DFT-HSE06 predicts that the tetragonal Ga2GeS(110) surface [I-42d] (11.9 Å thick film) has a computed E_gap of 1.53 eV.
DFT-PBEsol predicts that a slab model of the (100) surface of ScGeTe (thickness: approx. 10 Å, indexing: ordered cell, substitution: S for outermost Te) has a computed E_gap of 0.00 eV.
DFT-HSE06 predicts that the monoclinic Hf6N5(110) surface [C2/m] (13.7 Å thick film) has a computed E_gap of 0.00 eV.
mBJ predicts that monoclinic ZnHgV2O7 [C2] has a computed E_gap of 2.81 eV.
HSE06+D3(BJ) gives a sheet of Ti2CF2 [P-3m1] (3 layers) a computed E_gap of 0.00 eV.
DFT-HSE06 gives the tetragonal FePdP(100) surface [P4/nmm] (9.0 Å thick film) a computed E_gap of 0.00 eV.
r2SCAN+D3(BJ)-ATM gives the rhombohedral Sc2AsS(11-20) surface [R-3m] (7.5 Å thick film) a computed E_gap of 0.00 eV.
HISS predicts that the monoclinic SrMnZrN3(010) surface [P21/m] (9.9 Å thick film) has a computed E_gap of 1.25 eV.
DFT-r2SCAN gives tetragonal TiTaWAl [P4mm] a computed E_gap of 0.00 eV.
DFT-HSE06 gives the (100) surface of MgSbSe2I [C2/m] (19.8 Å film) a computed E_gap of 1.57 eV.
HSE12s predicts that monoclinic CsRbPuO2Br4 [Cm] has a computed E_gap of 2.42 eV.
DFT-r2SCAN predicts that the rhombohedral SrAgBi(11-20) surface [R-3m] (7.5 Å thick film) has a computed E_gap of 0.00 eV.
HSE06+D3(BJ) gives monoclinic V2Sn3Se10 [C2/m] a computed E_gap of 0.00 eV.
DFT-r2SCAN predicts that the (0001) surface of Pd2SnSe3 [P-3m1] (15.0 Å film) has a computed E_gap of 0.00 eV.
WC predicts that the monoclinic Nb2TiC3(010) surface [C2/m] (14.0 Å thick film) has a computed E_gap of 0.00 eV.
Measurements on bulk NbS2 (P63/mmc) find a band gap of 0 eV (a metal, no gap). HSEsol gives a two-dimensional structure of hexagonal niobium disulfide (NbS2) [P-6m2] (number of layers: 1) a computed E_gap of 0.00 eV.
DFT-r2SCAN predicts that Cr3Fe2Ir4 [Immm] (remark: not the ground state; doubtful) has a computed E_gap of 0.00 eV.
HSE12 gives the monoclinic KCNSe(010) surface [P21/c] (7.5 Å thick film) a computed E_gap of 4.98 eV.
DFT-r2SCAN predicts that tetragonal VNi2Ga [I4/mmm] has a computed E_gap of 0.00 eV.
HSEsol gives the monoclinic Zr3CoBi(100) surface [P21/m] (13.5 Å thick film) a computed E_gap of 0.00 eV.
EV93 gives the tetragonal Co2Pt3Cu(110) surface [P4/mmm] (7.6 Å thick film) a computed E_gap of 0.00 eV.
DFT-HSE06 gives the monoclinic Mg2AgInSe4(010) surface [Cm] (10.6 Å thick film) a computed E_gap of 1.92 eV.
DFT-PBEsol predicts that a slab model of the (001) surface of Au2Al (around 11 angstroms thick, outermost gold swapped out for copper) has a computed E_gap of 0.00 eV.
DFT-HSE06 predicts that monoclinic BiMoN3 [C2/c] has a computed E_gap of 1.20 eV.
optPBE-vdW gives tetragonal Pd8Sn [I4/mmm] a computed E_gap of 0.00 eV.
DFT-HSE06 predicts that a slab model of the (001) surface of ScZr2Fe (thickness: approx. 8 Å, indexing: ordered cell, substitution: Ru for outermost Fe) has a computed E_gap of 0.00 eV.
DFT-PBEsol gives the (110) surface of Cu2CdSiS2Te2 [Fmm2] (14.4 Å film) a computed E_gap of 0.78 eV.
r2SCAN+SOC predicts that the (110) surface of CaRhP [I41md] (10.2 Å film) has a computed E_gap of 0.00 eV.
DFT-HSE06 gives the tetragonal Rh3CoGa4(110) surface [P4/mmm] (8.4 Å thick film) a computed E_gap of 0.00 eV.
DFT-HSE06 predicts that the tetragonal FeIrPt6(100) surface [I4/mmm] (5.8 Å thick film) has a computed E_gap of 0.00 eV.
Measurements on WP2 (Cmc21) find a band gap of 0 eV (a metal, no gap). DFT-HSE06 gives β-tungsten diphosphide a computed E_gap of 0.00 eV.
vdW-DF3-opt2 gives a slab model of the (10-10) surface of La6In2Sb (thickness ≈ 8 Å, indices referred to the ordered cell) a computed E_gap of 0.00 eV.